{"formula": "Mn3Co3Pt2Ni2", "sg": "P4mm", "xc": "PBEsol", "crystallographic density Dx [g/cc]": 11.53, "average distance from each atom to its closest neighbor [Å]": 2.494, "cell parameter a [Å]": 2.702, "unit-cell parameter c [Å]": 16.76, "mean first-shell distance at the Co site [Å]": 2.578}
{"formula": "AgRh5P", "sg": "P4/mmm", "xc": "r2SCAN", "average DOS within approximately ±0.2 eV of the Fermi level [states/eV per atom]": 0.928}
{"formula": "Ru2Ta3CN4", "sg": "P3m1", "xc": "LDA", "average DOS within approximately ±0.2 eV of the Fermi level [states/eV per atom]": 0.665}
{"formula": "PtCr2WC", "sg": "P4/mmm", "case": "-0.5% (001) biaxial strain", "xc": "HSE06", "volume per atom [Å^3/atom]": 12.8}
{"formula": "CaB2S4", "sg": "I4/m", "xc": "HSE06", "effective mass of electrons [m₀]": 0.51}
{"formula": "WPb3O6", "sg": "Fm-3m", "case": "external pressure of 3 GPa", "xc": "HSE03", "theoretical smallest direct gap [eV]": 0.973}
{"formula": "orthorhombic NbKO3", "xc": "r2SCAN", "remark": "doubtful: a reported test of magnetic order or of stability may not show what is said of it", "theoretical bandgap [eV]": 2.46}
{"formula": "C30H12O4", "sg": "P-1", "case": "at 2 GPa", "expt.": "C30H12O4 (P-1) at ambient pressure: volume = 9.88 Å³/atom (298 K, diffraction)", "xc": "r²SCAN+D3(BJ)", "volume per atom [Å^3/atom]": 8.5}
{"formula": "ordered Sc0.2Al0.8N", "sg": "Imm2", "xc": "PBEsol", "remark": "doubtful", "harmonic mean of the directional hole effective masses [m₀]": 1.511}
{"formula": "RuPu", "sg": "Pm-3m", "case": "+0.8% uniaxial deformation along [110]", "xc": "PBEsol", "remark": "doubtful", "average DOS within approximately ±0.2 eV of the Fermi level [states/eV per atom]": 2.479, "mean Fermi speed [10⁵ m/s]": 1.674, "spin polarization near EF [%]": 78.81, "largest atomic spin magnetic moment [μ_B]": 4.428, "strain energy [meV atom⁻¹]": 0.067, "σ_uniaxial (tensile > 0) [GPa]": 0.177}
{"formula": "Cu5Al4", "sg": "I4/mmm", "case": "-3% uniaxial strain along [100]", "xc": "PBEsol", "average DOS within approximately ±0.2 eV of the Fermi level [states/eV per atom]": 0.313, "strain energy [meV atom⁻¹]": 3.504, "σ_uniaxial (tensile > 0) [GPa]": -3.752}
{"formula": "InCd2NaS4", "sg": "I-42m", "xc": "PET-MAD-S 1.6+D3(BJ) (machine-learned potential)", "lowest zone-center optical phonon frequency (negative if imaginary) [1/cm]": 60.60}
{"formula": "Y4InS3", "sg": "I4/mmm", "xc": "HSEsol", "average DOS within approximately ±0.2 eV of the Fermi level [states/eV per atom]": 0.222, "modulus of rigidity (Hill average) [GPa]": 52.32, "Young's modulus E in the Hill approximation [GPa]": 130.1, "elastic tensor component C11 [GPa]": 204.3, "elastic tensor component C12 [GPa]": 24.91, "elastic tensor component C13 [GPa]": 22.15}
{"formula": "V2WZrC4", "sg": "C2/m", "xc": "LDA", "theoretical bandgap [eV]": 0.00}
{"formula": "ZnSc3", "sg": "Pm-3m", "xc": "MACE-MPA-0 (machine-learned potential)", "lowest zone-center optical phonon frequency (negative if imaginary) [1/cm]": 113.0}
{"formula": "InZrSc5Sn", "sg": "Amm2", "xc": "r2SCAN", "crystallographic density Dx [g/cc]": 4.993, "average distance from each atom to its closest neighbor [Å]": 3.137, "cell parameter a [Å]": 5.142, "lattice constant b [Å]": 6.441, "unit-cell parameter c [Å]": 11.04, "avg. NN distance at the In site (12 neighbors) [Å]": 3.184}
{"formula": "Ta2MnS2Se4", "sg": "P3m1", "case": "spins ferromagnetic", "xc": "r²SCAN+rVV10", "magnetic moment per atom [μB per atom]": 0.50}
{"formula": "HfZr2TiO8", "sg": "C222", "case": "-3% biaxial strain in the (010) plane", "xc": "LDA", "volume per atom [Å^3/atom]": 12.9}
{"formula": "C10H7Sb3", "sg": "P-1", "xc": "vdW-DF3-opt1", "theoretical bandgap [eV]": 0.72}
{"formula": "SrBaSbBr", "sg": "R3m", "xc": "PBEsol", "effective mass of electrons [m₀]": 0.39}
{"formula": "GaRh2As", "sg": "Pmc2_1", "xc": "MACE-MPA-0 (machine-learned potential)", "remark": "without LO-TO splitting", "top zone-centre optical mode [1/cm]": 220}
{"formula": "Au5HfY4", "sg": "P4/mmm", "xc": "HSE06", "theoretical bandgap [eV]": 0.00}
{"formula": "Na2Ba2UO2S4", "sg": "P-1", "case": "+2.4% uniaxial strain along [001]", "expt.": "unstrained Na2Ba2UO2S4 (P-1): volume = 22.92 Å³/atom (100 K, diffraction)", "xc": "PET-MAD-S 1.6 (machine-learned potential)", "volume per atom [Å^3/atom]": 23.6}
{"formula": "NiCuRb2Cl6", "sg": "P-3m1", "case": "+1% (0001) biaxial strain", "xc": "PBEsol", "remark": "doubtful", "strain energy [meV atom⁻¹]": 0.527, "average in-plane normal stress (+ tensile, − compressive) [GPa]": 0.420}
{"formula": "Mn2YC2", "sg": "I4/mmm", "xc": "MACE-MPA-0 (machine-learned potential)", "enthalpy of formation [eV/atom]": -0.31}
{"formula": "C5H8NO3PSe", "sg": "P2_1/c", "xc": "DD-RSH-CAM", "theoretical smallest direct gap [eV]": 5.201}
{"formula": "ordered Ba0.5Ca0.5Al2O4", "sg": "Pm", "xc": "r2SCAN", "theoretical smallest direct gap [eV]": 4.880}
{"formula": "ScNi5In2", "sg": "I4/mmm", "xc": "r2SCAN", "average DOS within approximately ±0.2 eV of the Fermi level [states/eV per atom]": 0.627}
{"formula": "InYOTe2", "sg": "P4/nmm", "xc": "LAK", "average DOS within approximately ±0.2 eV of the Fermi level [states/eV per atom]": 0.368}
{"formula": "Pd5PtAs", "sg": "P4/mmm", "xc": "r2SCAN", "theoretical bandgap [eV]": 0.00}
{"formula": "Zn5CdS5Se", "sg": "P3m1", "xc": "PBEsol", "Debye temperature from elastic constants [K]": 305.9}
{"formula": "YSrF5", "sg": "Immm", "xc": "PET-MAD-S 1.6 (machine-learned potential)", "enthalpy of formation [eV/atom]": -4.26}